{"formula": "cotunnite (lead dichloride)", "case": "biaxial ε∥ = +3.6%, (010) plane", "experimental value": "PbCl2 (Pnma): band gap = 4.86 eV (probably a direct gap, at an unstated temperature, from optical spectra, on microcrystals embedded in NaCl)", "xc": "HSE06@PBE", "remark": "doubtful: the k-points may have missed a band edge, or a crossing of bands", "calculated band gap [eV]": 4.84}
{"formula": "CuPt-ordered GaInAs2", "sg": "R3m", "case": "biaxial ε∥ = -1.5%, (0001) plane", "xc": "GGA-PBEsol", "lattice constant a [Å]": 4.097, "lattice constant c [Å]": 20.61, "density [g/cm³]": 5.558, "mean distance to the nearest neighbour [Å]": 2.493, "shortest distance from As to its first shell of neighbours [Å]": 2.455, "longest distance from As to its first shell of neighbours [Å]": 2.626}
{"formula": "rhombohedral NbHfCN", "sg": "R3m", "case": "[1-100] axis strained uniaxially by -3%", "xc": "r²SCAN", "lattice constant a [Å]": 3.116, "lattice constant c [Å]": 15.84, "density [g/cm³]": 10.92, "mean distance to the nearest neighbour [Å]": 2.212, "shortest distance from N to its first shell of neighbours [Å]": 2.238, "longest distance from N to its first shell of neighbours [Å]": 2.292}
{"formula": "orthorhombic Ni3Fe5", "sg": "C222", "case": "biaxial ε∥ = -1%, (001) plane", "xc": "SevenNet-0 (machine-learned potential)", "volume [Å³/atom]": 11.2}